First-principles data

crystal & space group & case & observed & functional & remark & result \\
\hline
Fe-Co-Ni compound FeCo2Ni2 & C2/m, monoclinic & - & - & GGA-PBEsol & - & formation enthalpy 0.00 eV per atom \\
trivanadium tetrasulfide (V3S4) & P6_3/m, hexagonal & (0001) facet, 8.0 Å thick layer & - & vdW-DF & doubtful: it includes the strain energy of another functional's geometry & specific surface energy 0.96 J/m^2 \\
ordered Sn0.5Ge0.5Se & P2_1/m, monoclinic & - & - & rev-vdW-DF2 & - & volume 25.6 Å³ per atom \\
Fe3NiSi2 (iron nickel silicide) & Amm2, orthorhombic & - & - & PET-OMat-S (machine-learned potential) & - & B_0 170 GPa \\
Mg4AsBr4Cl & P-6, hexagonal & - & - & PET-OMAD-S+D3(BJ) (machine-learned potential) & - & B_0 34 GPa \\
rhombohedral aluminium carbide & - & Si dopant on an Al site (site 1 of 2), 1 out of 16 & - & LDA & doubtful & cell spin magnetic moment 0.001 Bohr magnetons; maximum local spin moment 0.000 Bohr magnetons \\
ordered Cd0.5Hg0.5Br2 & P-4m2, tetragonal & Se dopant on a Br site (next to 2 Hg), 1-in-16 doping, with +0.75% equibiaxial strain parallel to (001) & - & PBE+D3(BJ) & - & cell spin magnetic moment 1 Bohr magnetons; maximum local spin moment 0.478 Bohr magnetons \\
AlBAsSb(11-20) surface & R3m, rhombohedral & 7.8 Å thick layer & - & LDA & - & electron affinity (EA) 4.52 eV \\
cesium strontium bromide (CsSrBr3) & Pnma, orthorhombic & (001) facet, 12.1 Å thick layer & - & GGA-PBEsol & - & specific surface energy 0.21 J/m^2 \\
Ta2O5 & Cmmm & (010) surface, 6.5 Å film & - & GGA-PBEsol & - & average distance from each atom to its closest neighbor 1.926 angstrom; height difference between the highest and lowest nuclei in the film 4.518 angstrom; minimum distance between any two atoms 1.879 angstrom \\
ordered WS1.5Se0.5 & Pmn2_1, orthorhombic & ultrathin sheet, 3L & - & PBE+D3(BJ) & - & average distance from each atom to its closest neighbor 2.428 angstrom; thickness between the outermost atoms 15.68 angstrom; average spacing between adjacent layers 6.186 angstrom \\
Ba3ZrTiSnO9 & Amm2, orthorhombic & - & - & GGA-PBE & doubtful & electron effective mass 1.91 m_e \\
Sn3Ge2SiN8 & Imm2 & Al substituting for Ge, 1 in 4 & - & GGA-PBEsol & doubtful: it includes the strain energy of another functional's geometry & substitutional energy -1.53 eV \\
ZrAsBr & P3m1 & sheet, 3 layers & - & PBE+D3(BJ) & doubtful & electron affinity (EA) 3.60 eV \\
zinc-blende GaSb & F-43m & (110) surface, 13.0 Å film & ionisation energy 4.79 eV (single crystal, (110) face, 1x1 surface) & r²SCAN & - & VBM depth below vacuum 4.68 eV \\
B2 ScAg & Pm-3m & (110) surface, 7.3 Å film & - & GGA-PBE & - & average distance from each atom to its closest neighbor 2.904 angstrom; height difference between the highest and lowest nuclei in the film 4.794 angstrom; minimum distance between any two atoms 2.858 angstrom \\
ordered In0.5Al0.5BP2 & R3m, rhombohedral & neutral P vacancy defect (next to 1 Al and 3 B), relative to the pure elements, supercell of 32 atoms & - & PET-OMat-S (machine-learned potential) & - & formation energy 3.21 eV \\
ordered Hf0.75Ti0.25C & R-3m, rhombohedral & N dopant on a C site (next to 3 Hf and 3 Ti), 1 out of 16 & - & GGA-PBE & - & unit-cell edge length a 3.239 angstrom; unit-cell parameter c 31.61 angstrom; average distance from the impurity site to the 6 nearest atoms 2.274 angstrom; relative change in mean atomic volume -0.385 % \\
α-zirconium monosilicide(100) surface & Pnma, orthorhombic & 14.0 Å thick layer & - & GGA-PBE & - & average distance from each atom to its closest neighbor 2.589 angstrom; height difference between the highest and lowest nuclei in the film 12.43 angstrom; minimum distance between any two atoms 2.445 angstrom \\
ordered YSc0.5In0.5N2(11-20) surface & R3m, rhombohedral & 6.7 Å thick layer & - & LDA & - & theoretical bandgap energy 1.12 eV \\
CdCl2 & R-3m & sheet, 4 layers & bulk CdCl2 (R-3m): band gap 6.4 eV (single crystal, near-normal-incidence reflectance) & HSE06@PBE & - & theoretical lowest direct band-gap energy E_dir 4.894 eV \\
wurtzite magnesium telluride & - & Cu dopant on a Mg site, 1 out of 18 & - & GGA-PBE & - & cell spin magnetic moment 0.941 Bohr magnetons; maximum local spin moment 0.218 Bohr magnetons \\
Ge4H & - & ultrathin sheet, F substitution at the outermost H sites & - & HSE & - & VBM depth below vacuum 7.46 eV \\
alpha-cristobalite silicon dioxide(001) surface & P4_12_12, tetragonal & 5.3 Å thick layer & SiO2 (amorphous): electron affinity 0.9 eV (300 K, approximate) & r²SCAN & - & electron affinity (EA) 4.14 eV \\